First-principles data

[PET-OMat-S (machine-learned potential)] Cu4ZnHgSn2Se4Te4 (Amm2): volume = 27.4 Å³ per atom
[SevenNet-0 (machine-learned potential)] Al4 Cd1 O1 Sb4 (R3m): energy of formation = -0.39 eV per atom
[LDA] Mg2SeS (P-4m2), -3% uniaxial strain along [100]: calculated band gap = 2.48 eV
[HSE12] tantalum diselenide (Fmm2): calculated band gap = 0.00 eV [experiment: TaSe2 (P63/mmc): band gap = 0 eV (a metal, no gap)]
[TM] HfZnMn (I4mm): density of states within about 0.4 eV of the Fermi level = 0.748 states/eV per atom, largest spin moment on one atom = 2.694 μB
[HSE06] C3NH5Br, sheet: electron affinity = 2.21 eV
[PBEsol] C2 N5 Nb7 (Immm), under biaxial strain of -2% in the (010) plane: volume = 10.3 Å³ per atom
[r2SCAN] Cu3 K2 Rb1 Sb2 (R-3m), in the unit cell of RbK2Cu3As2: shear modulus (Hill average) = 17.69 GPa, Young's modulus (Hill average) = 46.48 GPa, elastic constant C11 = 59.90 GPa, elastic constant C12 = 32.18 GPa, elastic constant C13 = 29.91 GPa
[LDA] Ba2 In1 Li6 (P-3m1) (remark: doubtful: the k-mesh, or the interpolation on it, may be too coarse): density of states within about 0.2 eV of the Fermi level = 0.645 states/eV per atom
[r2SCAN] orthorhombic perovskite cadmium titanate (Pnma), uniaxial strain ∥ [001]: +0.8%: mean electron mass = 0.88 electron masses
[BEEF-vdW] beta-WB (Cmcm), +1.6% uniaxial strain along [010], other dimensions held: density of states within about 0.2 eV of the Fermi level = 0.432 states/eV per atom, mean Fermi velocity = 6.235 10⁵ m/s, energy relative to the unstrained cell = 4.036 meV/atom, uniaxial stress, positive in tension = 7.472 GPa
[PET-OMAD-S (machine-learned potential)] Sr2PtAuAl12 (I4/mmm): shear modulus (Hill average) = 37.68 GPa, Young's modulus (Hill average) = 95.88 GPa, elastic constant C11 = 108.7 GPa, elastic constant C12 = 42.37 GPa, elastic constant C13 = 53.57 GPa, elastic constant C33 = 117.8 GPa
[PBEsol] Co8 Ta1 Ti1 W2 (P3m1): energy of formation = -0.16 eV per atom
[optB86b-vdW] Ga3 Ge2 Ru1 Y3 (P-62m) (remark: doubtful: it includes the strain energy of another functional's geometry): energy of formation = -0.78 eV per atom
[LDA] Co3 Cu1 Ta1 Ti1 (R3m): density of states within about 0.2 eV of the Fermi level = 1.263 states/eV per atom
[rVV10] C2 I4 O2 Pt2 (C2/c), under biaxial strain of -0.75% in the (001) plane (remark: doubtful): mean electron mass = 1.50 electron masses
[PBEsol] Co1 Mn1 Ni2 (Pmmm), under biaxial strain of -0.75% in the (001) plane: net moment = 0.00 μB per atom
[r2SCAN] SnPb2Si13 (P-42m), +2.4% biaxial strain in the (001) plane, other dimensions held: mean distance to the nearest neighbour = 2.461 Å, shortest distance from Pb to its first shell of neighbours = 2.619 Å, longest distance from Pb to its first shell of neighbours = 2.637 Å
[r2SCAN+D3(BJ)] C12 F8 N4 O2 (C2/m): mean distance from the F site to its first shell of neighbours = 1.314 Å
[PBEsol] YB12 (Fm-3m): density of states within about 0.4 eV of the Fermi level = 0.076 states/eV per atom
[HSE06] B2 MnRh: density of states within about 0.2 eV of the Fermi level = 0.661 states/eV per atom, spin polarisation near the Fermi level = 46.57 %, largest spin moment on one atom = 4.192 μB [experiment: MnRh (tetragonal CuAu (L1_0) type, P4/mmm): ordered moment = 2.3 μB (for Mn, 77 K, neutron diffraction)]
[r2SCAN+rVV10] Pt4 S1 Se9 V1 (P3m1): density of states within about 0.4 eV of the Fermi level = 0.288 states/eV per atom, spin polarisation near the Fermi level = 55.65 %, largest spin moment on one atom = 1.697 μB
[LDA+SOC] ordered W0.5Mo0.5O3, isolated sheet, in-plane strain: -0.8%, biaxial: hole mass (harmonic mean over directions) = 1.185 m_e
[r2SCANh] arsenic trisulfide (Pnma): calculated smallest direct gap = 1.846 eV [experiment: As2S3 (phase not stated): smallest direct gap = 2.8 eV (single crystal, absorption)]